DFT results

Ta2W3Ti2 (R-3m)
functional: LDA
electronic DOS in a window of about ±0.2 eV centered on the Fermi energy: 1.167 states/eV per atom

C8H4Cl2N2 (C2/c), at 1 GPa
functional: r²SCAN+D3(BJ)-ATM
CBM effective mass: 3.28 m_0

Al3In2N5 (Immm)
functional: r²SCAN
average volume per atom: 10 Å^3/atom

CoZr4N5 (I4/m), alternating spin-up and spin-down (001) planes
functional: r²SCAN+rVV10
magnetic moment: 0.0 μB per atom

Sc5RuAg4 (P4/mmm)
functional: GGA-PBEsol
K0: 102 GPa

Be6CdHgTe8 (F-43m)
functional: HSE
average volume per atom: 25 Å^3/atom

Co4Ni3Al (P2/m)
functional: MACE-MPA-0 (machine-learned potential)
K0: 190 GPa

Mg3CuTi4N8 (P1)
functional: BLYP
electronic DOS in a window of about ±0.4 eV centered on the Fermi energy: 0.091 states/eV per atom

LaMnAl (Imma)
functional: MACE-MPA-0 (machine-learned potential)
enthalpy of formation: -0.2 eV atom⁻¹

Sr2Cu2CoO2S2 (I4/mmm)
functional: HSE
magnetic moment: 0.3 μB per atom

bcc tungsten
functional: N12
electronic DOS in a window of about ±0.4 eV centered on the Fermi energy: 0.490 states/eV per atom
highest Γ-point phonon frequency of the simulation cell: 176.7 cm⁻¹

rhombohedral Lu6MoO12, -1% [0001] uniaxial strain
functional: r²SCAN
remark: doubtful
harmonic average of the effective mass of holes over crystal directions: 2.121 m_0

CaLaFe4Pb4 (P4/mmm)
functional: SevenNet-0 (machine-learned potential)
average volume per atom: 21 Å^3/atom

Fe5PtCoNi3 (P4mm), -0.8% biaxial strain in the (001) plane
functional: MACE-MPA-0 (machine-learned potential)
average volume per atom: 12 Å^3/atom

Pd3Cu7 (C2/m), +2.4% uniaxial strain along [001], other dimensions held
functional: LDA
electronic DOS in a window of about ±0.2 eV centered on the Fermi energy: 0.318 states/eV per atom

La3CuPbSe7 (P63)
functional: LAK
calculated Eg: 0.7 eV

Co4N (Pm-3m)
functional: LDA
average volume per atom: 10 Å^3/atom

ordered Pb2CdSe1.5Te1.5 (Cm), at 1.5 GPa
functional: GGA-PBEsol
remark: doubtful: the gap is so narrow that the bands may be inverted
CBM effective mass: 0.19 m_0

Zn3Pb2S4Se (I-4m2)
functional: GGA-PBEsol
enthalpy of formation: -0.5 eV atom⁻¹

NiRuGe2 (P21/m)
functional: GGA-PBEsol
enthalpy of formation: -0.2 eV atom⁻¹

C4H6O2 (Fdd2)
functional: HSEsol
calculated Eg: 6.2 eV

WMo3S2Te6 (Imm2), +1.5% biaxial strain in the (010) plane
functional: r²SCAN+rVV10
d_max from Mo to its first coordination shell: 2.749 angstrom
relative change in the (010) interplanar spacing: -0.787 %

NbPt3 (P21/m), under biaxial strain of -1.2% in the (010) plane
functional: r²SCAN
average volume per atom: 15 Å^3/atom
experiment: unstrained NbPt3 (P21/m): volume 15.35 Å³/atom (diffraction)

BaCa2Sn4 (Immm)
functional: MACE-MPA-0 (machine-learned potential)
remark: without LO-TO splitting
highest Γ-point phonon frequency: 154 cm⁻¹